Simulation summary

crystal	symmetry	case	theory	remark	result	experiment
ScAgGa	P-6m2	+1.5% uniaxial strain along [1-100], other dimensions held	rSCAN	-	DOS within ~0.2 eV of EF 0.695 states/eV per atom; Fermi-surface average of vF 4.350 10⁵ m/s; energy difference ΔE with respect to the unstrained lattice 2.467 meV atom⁻¹; longitudinal stress in uniaxial tension (+) or compression (−) 2.913 GPa	-
PbCdSTe	R3m	-	GGA-PBEsol	doubtful	mean clamped-ion dielectric constant 9.457; long-wavelength index of refraction (isotropic average) 3.075	-
NbW2AlN4	No. 156	-	PET-OMat-S (machine-learned potential)	-	heat of formation -0.5 eV per atom	-
vanadium diantimonide	No. 140	(110) biaxial strain, ε = -3%	DFT-LDA	-	DOS within ~0.2 eV of EF 0.758 states/eV per atom; energy difference ΔE with respect to the unstrained lattice 29.16 meV atom⁻¹; ⟨σ∥⟩ (tension positive) -8.710 GPa	-
Ga3In2As4Sb	Cm	-	GGA-PBEsol	-	lowest ω_opt(Γ) (< 0 if imaginary) 46.51 cm⁻¹	-
ordered Mg0.5Zn0.5O	No. 164	uniaxial strain ε = +1% along [0001]	r²SCAN	-	atomic volume 10 Å3/atom	-
HfIr2Ga	I4/mmm	-1.6% biaxial strain in the (001) plane	GGA-PBEsol	without LO-TO splitting	ω_max(Γ) 208 cm⁻¹	-
2H-ScCuO2	P63/mmc	-	HSE12	-	theoretical Eg (direct) 4.207 eV	ScCuO2 (3-layer polytype, R-3m): optical gap = 3.88 eV (powder, UV-vis absorption spectra)
WCu2	No. 139	-	GGA-PBEsol	without LO-TO splitting	ω_max(Γ) 241 cm⁻¹	-
B11 TiAu	P4/nmm	+1.6% uniaxial strain along [001]	DFT-LDA	-	theoretical band gap 0.0 eV	-
Y3CuZn2	P4/mmm	-	GGA-PBEsol	-	room-temperature resistivity 69 micro-ohm cm	-
digallium triselenide	No. 36	-	HSE06+D3(BJ)	-	heat of formation -0.6 eV per atom	Ga2Se3 (cubic, F-43m): formation enthalpy = -408.8 kJ/mol (298 K)
IrRh2Te3S6	No. 12	-	PBEsol+DMFT	-	theoretical band gap 0.0 eV	-
Sr2Ni2GaGe	No. 99	-	HSE	-	lowest ω_opt(Γ) (< 0 if imaginary) 17.75 cm⁻¹	-
MgAuAs	P63mc	-	GGA-PBEsol	-	heat of formation -0.4 eV per atom	-
SnGeSiO6	P312	-	HSE	-	me* 0.29 mₑ	-